First-principles data

- Cu₂TlS₂ (I4/mmm): SCAN computed band gap 0.00 eV
- LiAlGeO₄ (I4̄): HSE06@PBE computed band gap 5.92 eV
- zinc-blende beryllium telluride, at 2 GPa: HSEsol computed band gap 2.47 eV [experimental value: BeTe (F-43m) at ambient pressure: band gap = 2.8 eV]
- ordered Cd₀.₅Hg₀.₅Se₀.₅Te₀.₅ (P3m1): rSCAN computed band gap 0.00 eV
- zinc-blende BP (F-43m), at 8 GPa: PBEsol computed band gap 1.05 eV [experimental value: BP (zinc blende, F-43m) at ambient pressure: band gap = 2.0 eV]
- palladium, [110]–[001] shear strain: +3.38%: PBE computed band gap 0.00 eV [experimental value: unstrained Pd (Fm-3m): band gap = 0 eV (a metal, no gap)]
- barium (I4/mmm): RPBE computed band gap 0.00 eV [experimental value: Ba (phase not stated): band gap = 0 eV (metallic, no gap)]
- wurtzite zinc telluride, at 1.5 GPa: HSE06@PBE computed band gap 2.38 eV [experimental value: ZnTe (P63mc): band gap = 2.3 eV (nanostructure, micro-photoluminescence of single nanowires at room temperature)]
- wurtzite AlAs (P63mc): LAK computed band gap 2.36 eV [experimental value: AlAs (phase not stated): band gap = 2.23 eV (4 K, indirect)]
- ordered AlP₀.₅As₀.₅ (P4̄m2), (001) biaxial strain, ε∥ = +4.5%, ε⊥ = 0: LDA computed band gap 1.30 eV
- 2H-CuAlO2 (P63/mmc): r2SCAN computed band gap 2.30 eV
- alpha-AlF3 (R-3c), on the lattice of GaF3: HSE06@PBE computed band gap 9.77 eV [experimental value: unstrained AlF3 (R-3c): band gap = 11.0 eV (approximate value)]